Q: What does r2SCAN give for orthorhombic scandium zirconium germanide ScZrGe4 in Amm2?
A: The B0 is 99 GPa.

Task: estimate the the study of a defect (r2SCAN, against HSE06's band edges) result for the fluorine interstitial (F_{i}) in monoclinic AgGeSiP3 in Cm.
Answer: defect formation energy at mid-gap under the most favorable growth conditions 1.46 eV and ΔEf of the interstitial (EF at mid-gap, μ of the pure element) -2.68 eV

Q: What does PBEsol give for La4Ga2O9 in P21/c?
A: The computed VBM–CBM gap is 3.77 eV.

Q: What does HSE06 give for tetragonal silver copper sulfide Ag3CuS2 in I41/a?
A: The computed minimum vertical gap between the valence and conduction bands is 1.97 eV and the computed band gap in the presence of spin-orbit coupling is 1.95 eV.
When Ag3CuS2 (I41/amd) is measured, the optical gap is 1.05 eV (at room temperature, by diffuse reflectance, on a powder). When Ag3CuS2 (room-temperature tetragonal, I41/amd) is measured, the band gap is 1.05 eV (powder, 300 K, diffuse reflectance).

Task: estimate the G₀W₀@r2SCAN result for CuPt-ordered GaAs0.5P0.5 in R3m.
Answer: quasi-particle gap from single-shot GW 2.10 eV
Measurements on GaAs0.5P0.5 (alloy, F-43m) find a band gap of 2.0 eV (300 K).

Task: estimate the HSE06+D3 result for tetragonal silver zinc aluminum telluride AgZn2AlTe4 in I-42m.
Answer: computed VBM–CBM gap 2.21 eV

Q: What does r2SCAN give for the (113) facet of tetragonal CaTiPd6 intermetallic in P4/mmm?
A: The vacuum work function is 4.02 eV.

Task: estimate the HSE06 result for CoHg8As7P8 in P1.
Answer: computed minimum vertical gap between the valence and conduction bands 0.42 eV

Task: estimate the r2SCAN result for rhombohedral scandium aluminum oxide Sc3AlO6 in R-3.
Answer: shear elastic modulus 95 GPa and tensile modulus 246 GPa

Task: estimate the r2SCAN result for tetragonal MnNi7 intermetallic in P4/mmm.
Answer: largest atomic magnetic moment 3.54 μ_B, saturation magnetization 1.15 T, absolute spin polarisation at the Fermi level 73 % and energy change from FM to the most stable non-FM ordering 35 meV per magnetic atom

Q: What does r2SCAN give for the zinc interstitial (Zn_{i}) in cubic magnesium silicide MgSi23 in Pm-3n?
A: The E_bind (single Zn interstitial) is -0.74 eV, the intercalation voltage for one added Zn atom is -0.37 V, the partial atomic volume of a single added Zn atom is -1.1 Å^3 and the net spin moment change of the simulation cell after inserting one zinc atom is 0.00 μ_B.

Task: estimate the r2SCAN+rVV10 result for GaGeSe in R-3m.
Answer: mass per unit volume 5.09 g/cm^3, energy above the convex hull of competing phases 8 meV atom⁻¹ and cohesive energy Ec 3.71 eV per atom